intermetallic Mg2ScZn6 in P6/mmm, #191 / PBEsol / B_0 72 GPa
Ba2TiSnO6 (barium titanium tin oxide) in Fm-3m, #225 / MACE-MPA-0 (machine-learned potential) / volume per atom 13.8 Å3/atom
In4NAs2Bi in P3m1 / r²SCAN / density of electronic states g(E) within roughly 0.2 eV on either side of the Fermi level 0.165 states/eV per atom
Hg1 K2 Se4 Si1 in I-42m, #121, uniaxial strain ε = -2.4% along [001] / r²SCAN / lowest ω_opt(Γ) (< 0 if imaginary) 32.78 cm^-1 / relative permittivity ε_r (electronic contribution, averaged over directions) 5.209 / n_avg (long-wavelength limit, mean over directions) 2.282 / n_e − n_o 0.420
Mg6PtIn2 in P-62m / r²SCAN / formation enthalpy -0.35 eV atom⁻¹
Hg3Zn4S7 (mercury zinc sulfide) in I-4m2, #119 / PBEsol / electron effective mass m* 0.09 mₑ
B11 TiAg in P4/nmm, #129, uniaxial strain ε = +0.8% along [110] / MACE-MPA-0 (machine-learned potential) / volume per atom 17.6 Å3/atom; vs experiment: unstrained TiAg (P4/mmm): volume 17.17 Å³/atom (diffraction)
ordered FrRb3Te0.5Se1.5 in Fmm2, #42 / PET-MAD-S 1.6 (machine-learned potential) / formation enthalpy -1.22 eV atom⁻¹
intermetallic TiMnAu4 in C2/m, #12 / r²SCAN / density ρ 14.60 g/cm³ / ⟨d_NN⟩ 2.785 Å / a 9.273 Å / unit-cell parameter b 3.394 Å / unit-cell parameter c 6.923 Å / lattice angle β of the conventional cell 111.6 °
chalcopyrite ZnGeSb2, ε_biax = -1.5% in the (001) plane / LDA (remark: doubtful: the gap is so narrow that the bands may be crossed or inverted) / calculated minimum direct band gap 0.056 eV
Ca2HgF6 (calcium mercury fluoride) in Immm, #71, ε_biax = -1.2% in the (001) plane / LDA / volume per atom 12.8 Å3/atom
zinc-blende CdTe, [110] axis strained by +1.6%, remaining dimensions unchanged / DD-RSH-CAM+SOC / calculated electronic band gap 1.42 eV; vs experiment: unstrained CdTe (sphalerite, F-43m): band gap 1.5 eV (at Γ)
intermetallic VPd7 in I4/mmm, #139, uniaxial strain ε = +2% along [110] / GFN1-xTB (tight binding) / E(ε) − E(0) 1.574 meV/atom / uniaxial stress σ (positive in tension) 1.545 GPa
intermetallic MgZn5 in P-62m, #189 / PBEsol / calculated electronic band gap 0.00 eV; vs experiment: MgZn5 (phase not stated): band gap 0 eV (metallic, no gap)
B3 N2 P1 in Imm2, #44, ε_biax = +1.2% in the (100) plane / r²SCANh / calculated minimum direct band gap 1.330 eV
Cs2TiSe3 (cesium titanium selenide) in Cmcm, #63 / r²SCAN / lowest ω_opt(Γ) (< 0 if imaginary) 30.91 cm^-1
Sb3 Sc1 Se2 Te4 in R3m, #160 / PBE0 / calculated electronic band gap 0.96 eV
L12 VPd3, uniaxial strain ε = +1.5% along [111] / LAK (remark: not the ground state) / calculated electronic band gap 0.00 eV
intermetallic HfWIn4 in F-43m, #216 / PET-OMat-S (machine-learned potential) / formation enthalpy 0.71 eV atom⁻¹
Co3 Ge1 Pt1 Si3 in R3, #146 / PBEsol / C33 350.4 GPa / C44 74.43 GPa / ν_H 0.338 / polycrystalline longitudinal sound velocity 5.881 km s⁻¹ / transverse acoustic velocity v_T in polycrystalline form 2.907 km s⁻¹ / Θ_D (elastic) 426.8 K
CaSc2AlO in P4/mmm / r²SCAN / formation enthalpy -1.46 eV atom⁻¹
C1 Ge3 Si2 in Imm2, #44, 5 GPa / HSE06 (remark: without LO-TO splitting) / highest phonon wavenumber at q = 0 (without LO–TO splitting) 701 cm^-1
BaMoSe4 (barium molybdenum selenide) in I41/a, #88 / WC / calculated electronic band gap 0.58 eV
intermetallic IrAgCu3 in Cm, #8, ε_biax = +3.6% in the (001) plane / HSE06 / volume per atom 14.2 Å3/atom
YCu2As2 (yttrium copper arsenide) in P-3m1, #164 / HSE06 / density of electronic states g(E) within roughly 0.2 eV on either side of the Fermi level 0.363 states/eV per atom
CaHgZnS3 (calcium mercury zinc sulfide) in P3m1, #156 / PBEsol / lowest ω_opt(Γ) (< 0 if imaginary) 18.66 cm^-1
intermetallic Zn4InHg3Al4 in I4mm, #107 / HSE06 (remark: doubtful: it includes the strain energy of another functional's geometry) / ΔH_mix relative to ZnInAl (P4/nmm) and ZnHgAl (P4/nmm) 3.086 meV/atom
Al3 As2 B1 N2 in P3m1, #156 / MACE-MPA-0 (machine-learned potential) / volume per atom 14.3 Å3/atom
Mg3WP3 (magnesium tungsten phosphide) in Cmcm, #63 / HSE06 / volume per atom 18.3 Å3/atom
intermetallic IrNiSn4 in R-3m, #166 / PET-OMat-S (machine-learned potential) (remark: without LO-TO splitting) / highest phonon wavenumber at q = 0 (without LO–TO splitting) 170 cm^-1
ordered Mg0.25Zn0.75S0.5Se0.5 in R3m, #160 / evGW@r²SCAN / calculated minimum direct band gap 3.314 eV
ordered FrMnBr2.5Cl0.5 in Amm2, #38 / r²SCAN (remark: not the ground state) / electron effective mass m* 1.56 mₑ